| Crystal | Symmetry | System | Theory | Remark | Atomic volume [Å³/atom] | observed |
|---|---|---|---|---|---|---|
| CaLaLiSSe2 | Cmcm, #63 | - | WC | - | 24 | - |
| FeIr2Ge | Fm-3m, #225 | - | r²SCAN | doubtful | 14 | - |
| C6H6N2O5 | P2_1/c, #14 | under an applied pressure of 4 GPa | r²SCAN+D3(BJ) | - | 8 | C6H6N2O5 (P21/c) at ambient pressure: volume 10.14 Å³/atom (150 K, diffraction) |
| NbMo | Imm2, #44 | - | PET-OMAD-S (machine-learned potential) | - | 16 | - |
| Sb2STe2 | Cm, #8 | - | r²SCAN+D3(BJ) | - | 30 | - |
| CdMg7S6Se2 | P3m1 | - | SevenNet-l3i5 (machine-learned potential) | - | 24 | - |
| ZrTiSe2H2Br2 | R3m, #160 | under biaxial strain of -0.75% in the (0001) plane | HSE06+D3 | - | 18 | - |
| Fe3Co4Pd3 | P3m1, #156 | - | MACE-MPA-0 (machine-learned potential) | - | 13 | - |
| AgAl2Se4 | P-42m, #111 | - | DFT-LDA | - | 24 | - |
| Ni4TiSi3 | Cmm2, #35 | - | HSE | - | 12 | - |
| C10H6Br2N2O4 | P-1, #2 | under an applied pressure of 2 GPa | r²SCAN+D3(BJ) | - | 11 | - |
| Na5PO4Te | P4/nmm, #129 | - | BEEF-vdW | - | 20 | - |
| Bi3O4Cl | P4/mmm, #123 | - | MACE-MPA-0 (machine-learned potential) | - | 18 | Bi3O4Cl (C2/c): volume 18.66 Å³/atom (293 K, diffraction) |
| V2Ru4ZnSi | P4/nmm, #129 | under biaxial strain of +4.5% in the (100) plane | r²SCAN | - | 14 | - |
| Zr2Ta5 | I4/mmm, #139 | - | MACE-MPA-0 (machine-learned potential) | - | 20 | - |
| CdHg4Te5 | I-4, #82 | - | revTPSS | - | 36 | - |
| In4AsSb3 | Pc, #7 | - | r²SCAN | - | 33 | - |
| HgPb3Se2Te2 | Cmmm, #65 | under biaxial strain of +2.4% in the (010) plane | GGA-PBEsol | - | 31 | - |
| iron digermanide (FeGe2) | I4/mcm, #140 | uniaxially strained by +0.75% along [001] | r²SCAN | - | 14 | - |
| SrHSeBr | P6_3mc, #186 | - | GGA-PBEsol | - | 27 | - |
| NbNiPt | Pma2, #28 | - | MACE-MPA-0 (machine-learned potential) | - | 15 | - |
| VIrRhCo | Pmmm | at 4 GPa | AM05 | - | 12 | - |
| Co4Pt3Ni3 | P3m1, #156 | - | EAM (force field) | - | 12 | - |
| Co8Fe4AlSi3 | Pm-3m | - | GGA-PBEsol | - | 11 | - |